{"compound": "Rh2Ni4AlGe5", "space_group": "I4/mmm", "method": "hybrid DFT (HSE06)", "calculated energy gap [eV]": 0.0}
{"compound": "Lu3GaAlN5", "space_group": "I4mm", "system": "on the lattice of Sc3GaAlN5", "method": "AM05", "calculated energy gap [eV]": 0.0}
{"compound": "Sn3MgSe2Te2", "space_group": "R3m", "system": "on the lattice of Pb3MgSe2Te2", "method": "hybrid DFT (HSE06)", "calculated energy gap [eV]": 0.4}
{"compound": "rhombohedral Hg2Cd3S4Se", "space_group": "R3m", "system": "+2% (0001) biaxial strain", "method": "hybrid DFT (HSE06)", "calculated energy gap [eV]": 0.8}
{"compound": "hexagonal TiSe2", "space_group": "P63mc", "system": "-0.8% (0001) biaxial strain", "measured": "unstrained TiSe2 (1T, normal (undistorted) phase, P-3m1): band gap 0.08 eV (single crystal, ARPES)", "method": "OFR2", "calculated energy gap [eV]": 0.0}
{"compound": "rhombohedral NaGeSb", "space_group": "R3m", "method": "HSEsol", "calculated energy gap [eV]": 0.3}
{"compound": "monoclinic In2AlPSb2", "space_group": "Cm", "system": "at 1 GPa", "method": "DFT-LDA", "calculated energy gap [eV]": 0.4}
{"compound": "orthorhombic TaHfSi", "space_group": "Fmmm", "method": "HISS", "calculated energy gap [eV]": 0.0}
{"compound": "monoclinic SbS2", "space_group": "C2/m", "system": "+1% (001) biaxial strain", "method": "DD-r2SCANH", "calculated energy gap [eV]": 1.4}
{"compound": "Ag4Sn2Se3STe2", "space_group": "P1", "method": "evGW@r2SCAN", "calculated energy gap [eV]": 0.6}
{"compound": "tetragonal Sr2CaAg", "space_group": "P4mm", "method": "r2SCAN+rVV10", "calculated energy gap [eV]": 0.0}
{"compound": "rhombohedral CaPdGaGe", "space_group": "R3m", "method": "hybrid DFT (HSE06)", "calculated energy gap [eV]": 0.0}
{"compound": "monoclinic MgCdZnSe3", "space_group": "Cm", "method": "DSH+SOC", "calculated energy gap [eV]": 2.6}
{"compound": "TiMoGeC3", "space_group": "P3m1", "method": "LAK", "calculated energy gap [eV]": 0.0}
{"compound": "orthorhombic Al2TiO5", "space_group": "Cmcm", "system": "same cell size and shape as Sc2TiO5", "method": "hybrid DFT (HSE06)", "calculated energy gap [eV]": 4.4}
{"compound": "Mg2CdZnS4", "space_group": "R3m", "method": "B1WC", "calculated energy gap [eV]": 2.9}
{"compound": "BiAlS3", "space_group": "P21/m", "method": "r2SCAN0", "calculated energy gap [eV]": 2.9}
{"compound": "rhombohedral NaAuICl", "space_group": "R3m", "method": "GW (G₀W₀@HSE06)", "calculated energy gap [eV]": 5.3}
{"compound": "tetragonal SrCaLa4In2N2", "space_group": "I4/mmm", "method": "HISS", "calculated energy gap [eV]": 0.0}
{"compound": "rhombohedral In3Al5P6Sb2", "space_group": "R3m", "method": "vdW-DF-cx", "calculated energy gap [eV]": 0.0}
{"compound": "rhombohedral Ba2AgP", "space_group": "R-3m", "method": "WC", "calculated energy gap [eV]": 0.7}
{"compound": "KRbH2F4", "space_group": "I422", "system": "at 2 GPa", "method": "hybrid DFT (HSE06)", "calculated energy gap [eV]": 9.3}
{"compound": "monoclinic Be2Hg4TeSe5", "space_group": "Cm", "system": "(001)-plane biaxial strain: -4.5%, cell clamped out of plane", "method": "hybrid DFT (HSE06)", "calculated energy gap [eV]": 1.1}
{"compound": "PbGaAlSe4", "space_group": "P4/nbm", "system": "on the lattice of PbGaAlS4", "method": "mTASK", "calculated energy gap [eV]": 2.1}
{"compound": "B-V2O5", "system": "[001]–[010] shear strain: +1.5%", "measured": "unstrained V2O5 (Pmmn): band gap 2.3 eV", "method": "hybrid DFT (HSE06)", "calculated energy gap [eV]": 2.6}
{"compound": "KCd2InSe4", "space_group": "I-42m", "system": "+2% biaxial strain in the (001) plane", "method": "DFT (r2SCAN)", "calculated energy gap [eV]": 0.9}
{"compound": "rhombohedral Ga3AlBP5", "space_group": "R3m", "method": "r2SCAN+SOC", "calculated energy gap [eV]": 1.0}
{"compound": "Na2BrCl", "space_group": "P4/mmm", "method": "hybrid DFT (HSE06)", "calculated energy gap [eV]": 5.8}
{"compound": "triclinic MgPb3Ga4O10", "space_group": "P1", "method": "hybrid DFT (HSE06)", "calculated energy gap [eV]": 3.9}
{"compound": "cubic MnGa4", "space_group": "Im-3m", "system": "(001)-plane biaxial strain: +2%, cell clamped out of plane", "measured": "unstrained MnGa4 (Im-3m): band gap 0 eV (a metal, no gap)", "method": "PBEsol+DMFT", "calculated energy gap [eV]": 0.0}
{"compound": "hexagonal LaScO3", "space_group": "P63/mmc", "measured": "LaScO3 (Pnma): band gap 6.0 eV (onset of optical conductivity)", "method": "DFT (PBEsol)", "calculated energy gap [eV]": 3.2}
{"compound": "monoclinic CdZn2SSe2", "space_group": "Cm", "method": "hybrid DFT (HSE06)", "calculated energy gap [eV]": 2.2}